Computed values

As1 Co2 H1 O6 (P1); r2SCAN+U; cell volume per atom: 9.3 A^3/atom
IrSn2 (Cmce); r²SCAN; cell volume per atom: 20.6 A^3/atom; vs experimental value: IrSn2 (Fm-3m): volume 21.22 Å³/atom (diffraction)